DFT results

## TlHF2 (R-3m), -0.5% uniaxial strain along [0001]
r2SCAN meta-GGA results
unit-cell parameter a: 4.290 Å
c-axis lattice parameter: 14.61 Å
density: 5.207 g cm⁻³
average nearest-neighbor distance: 1.552 Å
shortest Tl–neighbor distance in the first coordination shell: 2.796 Å
maximum distance from Tl to its first-shell neighbors: 2.796 Å

## Ti2Cr (Cmcm), -1.2% uniaxial strain along [010]
r2SCAN meta-GGA results
unit-cell parameter a: 3.079 Å
length of lattice vector b: 12.67 Å
c-axis lattice parameter: 4.613 Å
density: 5.453 g cm⁻³
average nearest-neighbor distance: 2.442 Å
shortest Ti–neighbor distance in the first coordination shell: 2.437 Å

## BaPdSbO₆ (P312, no. 149)
r2SCAN meta-GGA results
unit-cell parameter a: 5.254 Å
c-axis lattice parameter: 5.840 Å
density: 5.489 g cm⁻³
average nearest-neighbor distance: 2.059 Å

## D022 VAl₃, +1% biaxial strain in the (110) plane
r2SCAN meta-GGA results
unit-cell parameter a: 3.759 Å
c-axis lattice parameter: 8.323 Å
density: 3.725 g cm⁻³
average nearest-neighbor distance: 2.641 Å
shortest V–neighbor distance in the first coordination shell: 2.641 Å
maximum distance from V to its first-shell neighbors: 2.804 Å
observed: unstrained VAl3 (D0_22, I4/mmm): a = 3.78, c = 8.33 Å

## LaAs₂ (P2₁/c, no. 14)
DFT (PBEsol) results
unit-cell parameter a: 4.183 Å
length of lattice vector b: 6.834 Å
c-axis lattice parameter: 10.64 Å
density: 6.599 g cm⁻³
average nearest-neighbor distance: 2.669 Å
β (conventional cell): 107.1 degrees
observed: LaAs2 (high-temperature LaAs2 type (above 750 C), C2/c): density = 6.389 g/cm³ (B2/b setting, gamma = 135.16 deg, X-ray diffraction)

## MgCuP (F-43m, no. 216)
r2SCAN meta-GGA results
unit-cell parameter a: 5.792 Å
density: 4.061 g cm⁻³
average nearest-neighbor distance: 2.508 Å
closest interatomic contact involving copper: 2.508 Å

## YCu₃Al₂ (Cmmm, no. 65)
r2SCAN meta-GGA results
unit-cell parameter a: 5.240 Å
length of lattice vector b: 8.743 Å
c-axis lattice parameter: 4.103 Å
density: 5.893 g cm⁻³
average nearest-neighbor distance: 2.589 Å

## TlGaF₆ (R-3, no. 148)
r2SCAN meta-GGA results
unit-cell parameter a: 5.109 Å
c-axis lattice parameter: 14.14 Å
density: 6.047 g cm⁻³
average nearest-neighbor distance: 1.926 Å

## BeZn₂Se₃ (P3m1, no. 156), at 1 GPa
r2SCAN meta-GGA results
unit-cell parameter a: 3.872 Å
c-axis lattice parameter: 9.524 Å
density: 5.059 g cm⁻³
average nearest-neighbor distance: 2.331 Å
⟨d⟩ from the Se site to its 4 NNs: 2.376 Å

## CdHgC₄N₄SeS₃ (P1, no. 1)
r2SCAN meta-GGA results
remark: doubtful: two programs disagree under PBEsol
unit-cell parameter a: 4.345 Å

## orthorhombic perovskite LaScO₃, +1.2% uniaxial strain along [010]
r2SCAN meta-GGA results
unit-cell parameter a: 5.777 Å
length of lattice vector b: 8.194 Å
c-axis lattice parameter: 5.659 Å
density: 5.749 g cm⁻³
average nearest-neighbor distance: 2.159 Å
shortest Sc–neighbor distance in the first coordination shell: 2.093 Å
observed: LaScO3 (Pnma): a = 5.794, b = 8.095, c = 5.678 Å (295 K, on the paper's own axes); unstrained LaScO3 (perovskite, Pnma): density = 5.786 g/cm³ (from unit-cell volume)

## Hf₂RhNiCu₂Al₂ (P-4m2, no. 115)
r2SCAN meta-GGA results
unit-cell parameter a: 4.357 Å
c-axis lattice parameter: 6.179 Å
density: 9.905 g cm⁻³
average nearest-neighbor distance: 2.656 Å

## Co₂RhNi₃Mg₆ (Immm, no. 71), +2% biaxial strain in the (001) plane
r2SCAN meta-GGA results
unit-cell parameter a: 4.350 Å
length of lattice vector b: 6.153 Å
c-axis lattice parameter: 12.64 Å
density: 5.327 g cm⁻³
average nearest-neighbor distance: 2.596 Å
shortest Mg–neighbor distance in the first coordination shell: 2.584 Å

## Ga5N2As3 (R3m)
r2SCAN meta-GGA results
unit-cell parameter a: 3.697 Å
c-axis lattice parameter: 45.45 Å
density: 5.569 g cm⁻³
average nearest-neighbor distance: 2.168 Å
shortest Ga–neighbor distance in the first coordination shell: 1.929 Å
maximum distance from Ga to its first-shell neighbors: 2.442 Å

## H₂HgNCl (Pmma, no. 51), -0.5% uniaxial strain along [010]
HSE06+D3 results
unit-cell parameter a: 6.794 Å
length of lattice vector b: 4.363 Å
c-axis lattice parameter: 5.089 Å
density: 5.549 g cm⁻³
average nearest-neighbor distance: 1.488 Å
shortest Hg–neighbor distance in the first coordination shell: 2.086 Å
observed: unstrained H2HgNCl (phase not stated): density = 5.38 g/cm³ (298 K)

## SrCu₂SiS₃Se (P1, no. 1), +0.8% biaxial strain in the (001) plane
r2SCAN meta-GGA results
unit-cell parameter a: 6.007 Å
length of lattice vector b: 6.041 Å
c-axis lattice parameter: 6.183 Å
density: 4.032 g cm⁻³
average nearest-neighbor distance: 2.304 Å
shortest Se–neighbor distance in the first coordination shell: 2.284 Å

## Ba2AuP (Fm-3m)
r2SCAN meta-GGA results
unit-cell parameter a: 7.882 Å
density: 6.819 g cm⁻³
average nearest-neighbor distance: 3.413 Å
shortest Ba–neighbor distance in the first coordination shell: 3.413 Å
maximum distance from Ba to its first-shell neighbors: 3.413 Å

## Ag2Ga2S3Te (C2), +0.75% biaxial strain in the (010) plane
HSE06 hybrid DFT results
unit-cell parameter a: 12.27 Å
length of lattice vector b: 5.780 Å
c-axis lattice parameter: 6.092 Å
density: 5.019 g cm⁻³
average nearest-neighbor distance: 2.409 Å
shortest Ag–neighbor distance in the first coordination shell: 2.569 Å

## As4Se5 (P21/m), at 6 GPa
r2SCAN+D3(BJ) results
unit-cell parameter a: 7.015 Å
length of lattice vector b: 7.640 Å
c-axis lattice parameter: 7.854 Å
density: 5.589 g cm⁻³
average nearest-neighbor distance: 2.380 Å
shortest As–neighbor distance in the first coordination shell: 2.370 Å

## K₂ThAu₂Te₄ (C2/m, no. 12)
DFT (PBEsol) results
remark: doubtful
unit-cell parameter a: 17.84 Å

## ErHBr2 (P63/mmc)
rVV10 results
unit-cell parameter a: 3.845 Å
c-axis lattice parameter: 13.79 Å
density: 6.172 g cm⁻³
average nearest-neighbor distance: 2.577 Å

## Sn₂GeS₂Se₄ (P3m1, no. 156)
r2SCAN+D3(BJ) results
unit-cell parameter a: 3.696 Å
c-axis lattice parameter: 18.28 Å
density: 5.298 g cm⁻³
average nearest-neighbor distance: 2.607 Å

## La3PbO2 (Fmmm)
r2SCAN meta-GGA results
unit-cell parameter a: 6.844 Å
length of lattice vector b: 6.843 Å
c-axis lattice parameter: 12.27 Å
density: 7.582 g cm⁻³
average nearest-neighbor distance: 2.611 Å
mean bond length at the Pb site for 22-fold coordination: 3.903 Å

## ScSbSe (P4/nmm), +1.5% uniaxial strain along [001]
r2SCAN meta-GGA results
unit-cell parameter a: 3.845 Å
c-axis lattice parameter: 9.997 Å
density: 5.521 g cm⁻³
average nearest-neighbor distance: 2.804 Å
shortest Sb–neighbor distance in the first coordination shell: 2.970 Å
maximum distance from Sb to its first-shell neighbors: 3.086 Å